Computed values

With HSE06@PBE, we obtain for a two-dimensional (2D) nanosheet of monoclinic ordered GeS0.5Se0.5 (P21/m, #11) (1 layer) a computed lowest direct band-gap energy E_dir of 1.810 eV. Experiment gives bulk GeS0.5Se0.5 (alloy, Pnma) a smallest direct gap of 1.38 eV (polarised absorption and photoreflectance).